Formula & Symmetry & Theory & Theoretical electronic band gap [eV] & experiment \\
\hline
tetragonal Ba(CN)$_2$ & P4$_2$/nmc & DFT-HSE06 & 5.91 & - \\
calcite CaCO$_3$ & R$\bar{3}$c & an optimally tuned hybrid & 9.28 & - \\
LiNbBr6 & R-3 & DFT-HSE06 & 2.12 & - \\
rhombohedral Au$_3$SBr & R3m & DFT-HSE06 & 2.87 & - \\
monoclinic Co$_2$Ga$_5$Ge & C2/m & DFT-r2SCAN & 0.00 & - \\
monoclinic Na$_3$Fe$_2$O$_6$ & C2 & DFT-r2SCAN & 0.62 & - \\
Th2AsON & Cmme & DFT-HSE06 & 1.29 & - \\
orthorhombic InBr & Cmcm & GW (G0W0 from HSE06) & 1.89 & band gap = 2.13 eV (an indirect exciton gap, at 2 K, by wavelength-modulated absorption, on a single crystal) \\